Simulation summary

tetragonal WNa3O4Cl (space group P4/nmm, No. 129) by HSE → volume 16.9 Å³/atom [lab value: volume 16.83 Å³/atom (293 K, diffraction)]
monoclinic Mo2Bi2O9 (space group P21/c, No. 14) by revPBE (remark: without LO-TO splitting) → highest zone-center phonon 913 cm-1
Ba2InSbSe5 (space group Cmc21) by r²SCAN → volume 30.6 Å³/atom [lab value: volume 29.56 Å³/atom (153 K, diffraction)]
defect stannite In2HgTe4 by GGA-PBE → formation energy -0.30 eV/atom